DFT results

Compound	Space group	System	experimental value	Method	Remark	Result
crystal of MoS$_2$ grown at anion share 0.85 and a temperature of 1100 °C, with niobium doping of 10^19.5 per cm³	-	-	-	HSE06 defect energies in mass action	an upper limit	log₁₀ of the concentration of compensating charges in cm⁻³ 12
(001) Hf$_2$Cd surface	#139	-	-	r2SCAN+rVV10	-	surface energy per unit area 1.65 J m⁻²
K$_3$Pb$_2$F$_{11}$	#87	-	-	r2SCAN meta-GGA	-	density ρ 4.15 g/cm³; ΔE vs. competing phases 49 meV per atom; E$_{coh}$ 3.61 eV atom⁻¹
Ca$_4$Rh$_3$H$_{12}$	#229	-	-	r2SCAN+rVV10	-	net magnetization 0.00 μ_B/atom
Cs2SrH4	I4/mmm	-	-	r2SCAN meta-GGA	-	calculated E$_{gap}$ 3.27 eV
Nb$_3$C$_2$S$_2$	#164	-	-	r2SCAN meta-GGA	-	net magnetization 0.00 μ_B/atom
GaN: GaN with 1 C and 1 O added, and 1 N removed, in charge state +2, structure 0c1b67	-	-	-	our DFT code (PBEsol)	-	total energy change from the initial state -4.57 eV
Ca$_2$CuNiN$_2$	#47	-	-	r2SCAN meta-GGA	-	density ρ 4.29 g/cm³; ΔE vs. competing phases 2 meV per atom; E$_{coh}$ 4.42 eV atom⁻¹; total DOS at the Fermi energy 0.22 per eV per atom
MoSe2: monolayer MoSe2 with 3 O and 1 H added, and 1 Se removed, structure 40e873	-	-	-	our DFT code (PBEsol)	-	total energy change from the initial state -4.20 eV
BiGaO3	R-3	-	-	r2SCAN+rVV10	-	hydrogenic donor binding energy 211.77 meV; orbit radius of a donor electron in the hydrogenic model 3.6 Å; ε$_{static}$ (point-charge screening) 9.7
CsAg$_3$S$_2$	#12	-	-	r2SCAN meta-GGA	-	formation energy -0.51 eV atom⁻¹
MgInAlO4	C2/m	-	-	r2SCAN meta-GGA	-	calculated min. direct gap 3.42 eV
BaIr$_2$As$_2$	#139	-	-	r2SCAN meta-GGA	-	net magnetization 0.00 μ_B/atom
BaTa$_2$O$_3$(AsO$_4$)$_2$	#155	neutral O vacancy defect, O-rich	-	DFT (PBEsol)	-	formation energy 1.78 eV
PdBi	P63/mmc	(10-10) surface	-	DFT (PBE)	-	electron work function 4.13 eV
mercuric fluoride	#164	-	HgF2 (Fm-3m): volume 14.17 Å³/atom (diffraction)	rev-vdW-DF2	-	V/N 15.3 A^3/atom
TaMnSb	#216	-	-	r2SCAN meta-GGA	-	calculated E$_{gap}$ 0.00 eV
NiAs-type platinum monobismuthide	-	-	-	r2SCAN+rVV10	-	formation energy -0.27 eV atom⁻¹
barium polonide	#225	K substitutional on Ba	-	r2SCAN+rVV10, against HSE06's band edges	-	depth ΔE of the deepest defect level from the closer of E$_c$ and E$_v$ 0.09 eV; donor ionization energy 2.06 eV; height of the impurity acceptor level above the valence-band edge 0.09 eV
AsH$_3$ bound to a Ge homodimer on the silicon (100) surface	-	-	-	PySCF (PBE-D3)	-	binding energy for nondissociative adsorption 0.653 eV; activation barrier for H transfer 0.379 eV; E$_b$ (dissociated molecule) 2.12 eV; dissociation exothermicity 1.46 eV
NbSiAs	#63	-	-	DFT (PBE)	-	density ρ 6.11 g/cm³; ΔE vs. competing phases 179 meV per atom; E$_{coh}$ 5.26 eV atom⁻¹; total DOS at the Fermi energy 0.41 per eV per atom
Al–vacancy complex (vacancy on an adjacent fourfold site) in 3 nm of HfO$_2$ atop 1.4 nm of SiO$_2$ in the presence of a +0.4 V dipole	-	-	-	our DFT code (r2SCAN, Freysoldt)	-	log10 V$_t$ shift (mV) -0.434; log₁₀ of the gate dielectric leakage in A/cm² -3.93; log10 of the random telegraph noise in µV 2.69
HoNiAl4	Cmcm	-	-	r2SCAN meta-GGA	4f moments left out	net magnetization 0.00 μ_B/atom
La3IrIn	Pm-3m	(110) surface	-	DFT (PBE)	-	surface energy per unit area 0.52 J m⁻²
LaPd$_3$H	#221	-	-	r2SCAN+rVV10	-	V/N 15.2 A^3/atom
Cd$_2$PCl$_2$	#12	no spin	Cd2PCl2 (P21/c): volume 23.90 Å³/atom (diffraction)	r2SCAN meta-GGA	-	V/N 24.3 A^3/atom
(0001) PtIn surface	#191	-	-	DFT (PBE)	-	surface energy per unit area 0.89 J m⁻²
GaAlO$_3$	#33	-	-	r2SCAN meta-GGA	-	V/N 9.6 A^3/atom
iron(III) bromide	#148	-	-	r2SCAN+rVV10	-	V/N 27.1 A^3/atom
LaIrAl	Pnma	-	-	r2SCAN meta-GGA	-	V/N 21.0 A^3/atom
KLaCdTe$_3$	#160	-	-	r2SCAN+rVV10	-	net magnetization 0.00 μ_B/atom
NpPd$_2$Si$_2$	#139	-	-	r2SCAN meta-GGA	-	max. atomic moment 3.72 μB; μ_0M_s 0.00 T; Fermi-level spin polarization magnitude 0.0 %; FM stabilisation energy against the most favourable competing order -27 meV per magnetic atom